{"formula": "WMo2CrC4", "sg": "Imm2", "xc": "DFT-r2SCAN", "a-axis length [Å]": 5.557, "cell length b [Å]": 5.758, "unit-cell edge length c [Å]": 9.926, "D_calc [g/cm³]": 9.951, "mean nearest-neighbour distance [Å]": 2.136, "average bond length from Cr to its 6 closest atoms [Å]": 2.127}
{"formula": "MnFe2Si", "sg": "Fm-3m", "case": "In substituting for Fe, 6.25% In", "xc": "DFT-PBEsol", "a-axis length [Å]": 5.584, "mean dopant-site bond length (CN = 8) [Å]": 2.547, "change in average atomic volume [%]": 3.543}
{"formula": "TiSn2S2Se4", "sg": "P-3m1", "case": "P substituting for Se (next to 3 Ti), site fraction 1/16", "xc": "r²SCAN+D3(BJ)", "a-axis length [Å]": 3.686, "unit-cell edge length c [Å]": 18.06, "mean dopant-site bond length (CN = 3) [Å]": 2.442, "change in average atomic volume [%]": -1.060}
{"formula": "C14 HfMn2", "case": "Zr substituting for Hf, site fraction 1/12", "xc": "DFT-r2SCAN", "remark": "doubtful", "a-axis length [Å]": 5.151, "unit-cell edge length c [Å]": 8.452, "mean dopant-site bond length (CN = 16) [Å]": 3.090, "change in average atomic volume [%]": 13.73}
{"formula": "BaHOBr", "sg": "Pnma", "case": "Cl substituting for Br, 1 in 8", "xc": "DFT-HSE06", "a-axis length [Å]": 7.577, "cell length b [Å]": 4.375, "unit-cell edge length c [Å]": 10.70, "mean dopant-site bond length (CN = 2) [Å]": 3.076, "change in average atomic volume [%]": -1.205}
{"formula": "HfRhPdSn", "sg": "F-43m", "xc": "DFT-r2SCAN", "a-axis length [Å]": 6.508}
{"formula": "Mg4GaHg11Te16", "sg": "I-42m", "xc": "DFT-r2SCAN", "a-axis length [Å]": 13.07, "unit-cell edge length c [Å]": 13.09}
{"formula": "Y5Hf3As8", "sg": "R-3m", "case": "P substituting for As (next to 3 Hf and 3 Y), site fraction 1/16", "xc": "DFT-r2SCAN", "a-axis length [Å]": 7.950, "unit-cell edge length c [Å]": 19.58, "mean dopant-site bond length (CN = 6) [Å]": 2.762, "change in average atomic volume [%]": -0.511}
{"formula": "WMo2VTe8", "sg": "P1", "xc": "r²SCAN+rVV10", "a-axis length [Å]": 3.549, "cell length b [Å]": 6.178, "unit-cell edge length c [Å]": 14.52}
{"formula": "V3Al", "sg": "Pm-3n", "xc": "DFT-r2SCAN", "a-axis length [Å]": 4.786, "D_calc [g/cm³]": 5.447, "mean nearest-neighbour distance [Å]": 2.464, "average bond length from Al to its 12 closest atoms [Å]": 2.676, "measured": "a = 4.83 Å (X-ray powder diffraction)"}
{"formula": "OsTe2", "case": "(010) film, about 13 Å thick", "xc": "DFT-PBEsol", "a-axis length [Å]": 4.058, "cell length b [Å]": 5.263, "mean nearest-neighbour distance [Å]": 2.584, "out-of-plane distance between the outermost atoms [Å]": 11.44}
{"formula": "In2Ga4P5As", "sg": "R3", "case": "N substituting for P (next to 4 Ga), site fraction 1/10", "xc": "DFT-r2SCAN", "a-axis length [Å]": 6.788, "unit-cell edge length c [Å]": 19.31, "mean dopant-site bond length (CN = 4) [Å]": 2.081, "change in average atomic volume [%]": -4.433}
{"formula": "ordered Sn0.5Ge0.5Se", "sg": "Pmn21", "xc": "r²SCAN+rVV10", "a-axis length [Å]": 3.963, "cell length b [Å]": 11.23, "unit-cell edge length c [Å]": 4.574}
{"formula": "UNi2Al3", "sg": "Cmmm", "xc": "DFT-PBEsol", "a-axis length [Å]": 5.123, "cell length b [Å]": 8.869, "unit-cell edge length c [Å]": 3.997}
{"formula": "K2MnHgCl6", "sg": "P-1", "xc": "DFT-r2SCAN", "remark": "not the ground state", "a-axis length [Å]": 7.040, "cell length b [Å]": 7.128, "unit-cell edge length c [Å]": 7.198}
{"formula": "Ba2Pd4AuSn3", "sg": "P-4m2", "xc": "DFT-r2SCAN", "a-axis length [Å]": 4.731, "unit-cell edge length c [Å]": 10.78}
{"formula": "ThHg3", "sg": "P63/mmc", "case": "In substituting for Hg, site fraction 1/18", "xc": "DFT-r2SCAN", "a-axis length [Å]": 6.802, "unit-cell edge length c [Å]": 4.981, "mean dopant-site bond length (CN = 12) [Å]": 3.285, "change in average atomic volume [%]": 0.257}
{"formula": "Sc4BBr3Cl2", "sg": "P-1", "case": "S substituting for Br (site 1 of 2), site fraction 1/9", "xc": "DFT-r2SCAN", "a-axis length [Å]": 3.642, "cell length b [Å]": 7.398, "unit-cell edge length c [Å]": 8.612, "mean dopant-site bond length (CN = 4) [Å]": 2.677, "change in average atomic volume [%]": -2.271}
{"formula": "SbTeI (antimony telluroiodide)", "sg": "C2/m", "case": "S substituting for Te, site fraction 1/12", "xc": "r²SCAN+D3(BJ)", "a-axis length [Å]": 13.83, "cell length b [Å]": 4.242, "unit-cell edge length c [Å]": 9.371, "mean dopant-site bond length (CN = 3) [Å]": 2.640, "change in average atomic volume [%]": -0.878}
{"formula": "BiInSb2Te6", "case": "sheet", "xc": "DFT-r2SCAN", "a-axis length [Å]": 4.304, "cell length b [Å]": 7.475, "out-of-plane distance between the outermost atoms [Å]": 7.361}
{"formula": "A15 Nb3Ge", "sg": "Pm-3n", "case": "Sc substituting for Ge, 25% Sc", "xc": "DFT-r2SCAN", "a-axis length [Å]": 5.191, "mean dopant-site bond length (CN = 12) [Å]": 2.963, "change in average atomic volume [%]": 2.534}
{"formula": "Zr6ZnN", "sg": "P-1", "case": "Nb substituting for Zr (13-fold site), site fraction 1/18", "xc": "DFT-r2SCAN", "a-axis length [Å]": 5.078, "cell length b [Å]": 5.748, "unit-cell edge length c [Å]": 5.910, "average distance from the dopant site to its nearest neighbor [Å]": 2.169, "change in average atomic volume [%]": -1.085}
{"formula": "Pd6NiAl2", "case": "(001) film, about 12 Å thick ({110} on the underlying tetragonal axes)", "xc": "DFT-PBEsol", "a-axis length [Å]": 3.983, "cell length b [Å]": 10.33, "mean nearest-neighbour distance [Å]": 2.524, "out-of-plane distance between the outermost atoms [Å]": 10.01}
{"formula": "B20 PtAl", "case": "vanadium substituting for Al, site fraction 1/32", "xc": "DFT-r2SCAN", "a-axis length [Å]": 4.882, "mean dopant-site bond length (CN = 7) [Å]": 2.602, "change in average atomic volume [%]": 0.183}
{"formula": "HfZrTiN3", "sg": "P-6m2", "case": "Sn substituting for Hf (site 1 of 2), site fraction 1/8", "xc": "DFT-r2SCAN", "a-axis length [Å]": 3.095, "unit-cell edge length c [Å]": 16.14, "mean dopant-site bond length (CN = 6) [Å]": 2.313, "change in average atomic volume [%]": 0.690}
{"formula": "YAgS2", "sg": "P3m1", "case": "Zn substituting for Ag, site fraction 1/9", "xc": "DFT-r2SCAN", "a-axis length [Å]": 4.016, "unit-cell edge length c [Å]": 6.615, "mean dopant-site bond length (CN = 4) [Å]": 2.392, "change in average atomic volume [%]": -1.112}
{"formula": "IrCoCu2Al6", "sg": "P3m1", "xc": "DFT-r2SCAN", "a-axis length [Å]": 4.096, "unit-cell edge length c [Å]": 10.04}
{"formula": "MnCo2Al", "sg": "Fm-3m", "case": "Fe substituting for Al, site fraction 1/8", "xc": "DFT-r2SCAN", "a-axis length [Å]": 5.662, "mean dopant-site bond length (CN = 8) [Å]": 2.414, "change in average atomic volume [%]": 0.036}
{"formula": "AuCuAl2Te4", "sg": "C2", "xc": "DFT-r2SCAN", "a-axis length [Å]": 8.694, "cell length b [Å]": 12.13, "unit-cell edge length c [Å]": 6.146, "D_calc [g/cm³]": 5.979, "mean nearest-neighbour distance [Å]": 2.619, "average bond length from Al to its 4 closest atoms [Å]": 2.641}
{"formula": "Nb2GaC MAX phase", "sg": "P63/mmc", "case": "Si substituting for C, 1 in 8", "xc": "DFT-r2SCAN", "a-axis length [Å]": 3.192, "unit-cell edge length c [Å]": 13.49, "mean dopant-site bond length (CN = 6) [Å]": 2.355, "change in average atomic volume [%]": 3.023}
{"formula": "Cu6SnWSe8", "sg": "F-43m", "case": "Pd substituting for Cu, site fraction 1/24", "xc": "DFT-r2SCAN", "a-axis length [Å]": 11.30, "mean dopant-site bond length (CN = 4) [Å]": 2.509, "change in average atomic volume [%]": 0.285}
{"formula": "UFe2P2", "sg": "I4/mmm", "case": "Co substituting for Fe, site fraction 1/10", "xc": "DFT-PBEsol", "a-axis length [Å]": 3.748, "unit-cell edge length c [Å]": 9.259, "mean dopant-site bond length (CN = 4) [Å]": 2.217, "change in average atomic volume [%]": 0.031}